Calculated properties

crystal & symmetry & system & functional & remark & result & observed \\
\hline
rock-salt lanthanum monoxide & Fm-3m & - & r²SCAN & - & volume 17 Å³/atom & - \\
pyrochlore lanthanum hafnate & Fd-3m & - & HSEsol & - & E_f -3.8 eV/atom & - \\
Y₃CoO₆ & Cmc2₁ & gap: G0W0, wavelength: 193, period: 100, width: 30, height: 150 & Meep, on r²SCAN with the gap of VASP's G0W0 from r²SCAN & - & wire-grid polarizer extinction ratio at 193 nm 10.4 dB; wire-grid transmittance T at λ = 193 nm 54 % & - \\
Mg2SnF6 & P-31m & - & the Bethe-Salpeter equation for an X-ray absorption spectrum (on r²SCAN's bands) & - & BSE-calculated cross-section σ at the first peak of the fluorine K-edge NEXAFS spectrum 0.79 Mb & - \\
AgSbSe & Pnma & - & r²SCAN & - & compression modulus 43 GPa & - \\
K2AuP & Cmcm & - & strained cells' levels (r²SCAN, without spin-orbit coupling) & - & CBM deformation potential E_def 1.7 eV & - \\
β-InSe & P63/mmc & - & HSE06 & - & calculated band gap E_g 0.9 eV & band gap 1.34 eV (12 K, photoluminescence) \\
Fe₃NiP₂ & Pmc2₁ & - & r²SCAN & - & rigidity modulus 98 GPa; tensile modulus 256 GPa & - \\
molybdenum digermanide & Pnma & (001) surface plane & r²SCAN & - & γ_surf 1.7 J/m^2 & - \\
Ta3AlC & Cmcm & - & G0W0 from r²SCAN & - & G0W0 electron lifetime at 2 eV 8.4 fs; G₀W₀ IMFP for 2 eV electrons 3.1 nm; G₀W₀ IMFP for 5 eV electrons 0.7 nm; τ_h at 2 eV (G₀W₀) 9.3 fs; inelastic scattering length of holes at 2 eV in the G0W0 approximation 2.5 nm & - \\
Rb₃GaO₃ & C2/m & (110) surface plane & r²SCAN & - & γ_surf 0.4 J/m^2 & - \\
rock-salt scandium bismuthide & Fm-3m & - & r²SCAN & - & E_f -0.8 eV/atom & - \\
Ca₄LaTe₅ & I4/mmm & - & r²SCAN & - & E_f -1.9 eV/atom & - \\
Ba3Dy4O9 & R32 & - & r²SCAN0 & 4f levels left out & calculated band gap E_g 5.8 eV & - \\
MgMo2O4 & Fd-3m & - & HSE06 & without spin-orbit coupling & minimum vertical separation between the two lowest conduction bands near the CBM (HSE06, up to 5 eV) 0.19 eV & - \\
Cu₆ZnFe₂Sn₃S₁₂ & I-4 & (110) surface plane & r²SCAN & - & γ_surf 0.6 J/m^2 & - \\